Calculated properties

HSE run on CoSb2O6 (P42/mnm) finished: volume per atom = 11.2 Å3/atom; vs measured: volume = 11.14 Å³/atom (diffraction)
r²SCAN+D3 run on hcp hafnium metal finished: volume per atom = 22.0 Å3/atom; vs measured: volume = 22.38 Å³/atom (diffraction)
LDA run on marcasite-type OsP2 (Pnnm) finished: volume per atom = 14.4 Å3/atom; vs measured: volume = 14.45 Å³/atom (120 K, diffraction)
PBE+D3 run on Ca3Al2Si3O12 (Ia-3d) finished: volume per atom = 10.5 Å3/atom; vs measured: volume = 10.41 Å³/atom (348 K, diffraction)
LAK run on cobalt monoboride (CoB) (Pnma, orthorhombic) finished: volume per atom = 7.9 Å3/atom; vs measured: volume = 7.86 Å³/atom (diffraction)
SCAN run on chalcopyrite MgSiP2 (I-42d) finished: volume per atom = 20.7 Å3/atom; vs measured: volume = 20.65 Å³/atom (diffraction)
vdW-DF-cx run on dodecacalcium hepta-aluminate (Ca12Al14O33) (I-4, tetragonal) finished: volume per atom = 14.6 Å3/atom
r²SCAN+D3 run on bismuth zinc oxyborate (Bi2ZnB2O7) (Pba2, orthorhombic) finished: volume per atom = 12.0 Å3/atom; vs measured: volume = 12.13 Å³/atom (293 K, diffraction)
PET-OMat (a learned potential that was trained on PBE), at its own relaxed structure and not DFT's run on beta-beryllium diiodide finished: volume per atom = 38.4 Å3/atom; vs measured: volume = 33.01 Å³/atom (diffraction)
LDA run on green phase Y-211 finished: volume per atom = 13.0 Å3/atom; vs measured: volume = 13.65 Å³/atom (diffraction)
rVV10 run on AgTe (Pnma, orthorhombic) (remark: it relaxed far from the starting structure) finished: volume per atom = 27.7 Å3/atom; vs measured: volume = 25.74 Å³/atom (diffraction)
r²SCAN+D3 run on trigonal trimagnesium diantimonide finished: volume per atom = 25.6 Å3/atom; vs measured: volume = 26.18 Å³/atom (diffraction)
OFR2 run on rock-salt lead(II) telluride finished: volume per atom = 33.6 Å3/atom; vs measured: volume = 29.18 Å³/atom (diffraction)
vdW-DF-cx run on rutile SnO2 (P42/mnm) finished: volume per atom = 12.2 Å3/atom; vs measured: volume = 11.92 Å³/atom (diffraction)
vdW-DF-cx run on α-cuprous azide finished: volume per atom = 11.7 Å3/atom
r²SCAN0 run on LaRh (Cmcm) finished: volume per atom = 23.5 Å3/atom
revPBE+D3 run on IrSn2 (Fm-3m, cubic) finished: volume per atom = 21.2 Å3/atom; vs measured: volume = 21.22 Å³/atom (diffraction)
vdW-DF-cx run on La2ZrS5 (Pnma) finished: volume per atom = 21.3 Å3/atom; vs measured: volume = 21.71 Å³/atom (100 K, diffraction)
rVV10 run on zinc-blende magnesium sulphide finished: volume per atom = 23.0 Å3/atom; vs measured: MgS (Fm-3m): volume = 17.61 Å³/atom (diffraction)
LDA run on K2Ce(PO4)2 (I4_1/amd, tetragonal) finished: volume per atom = 15.4 Å3/atom; vs measured: volume = 15.86 Å³/atom (diffraction)
LDA run on chalcopyrite copper gallium selenide (I-42d, tetragonal) finished: volume per atom = 20.8 Å3/atom; vs measured: volume = 21.76 Å³/atom (293 K, diffraction)
revPBE run on Rb2CuCl4 (Cmce) finished: volume per atom = 33.5 Å3/atom; vs measured: volume = 28.70 Å³/atom (diffraction)
PBE+D3 run on Ba2B10O17 (P-1, triclinic) finished: volume per atom = 10.9 Å3/atom; vs measured: volume = 10.64 Å³/atom (296 K, diffraction)
rVV10 run on Heusler Ru2MnSi finished: volume per atom = 13.1 Å3/atom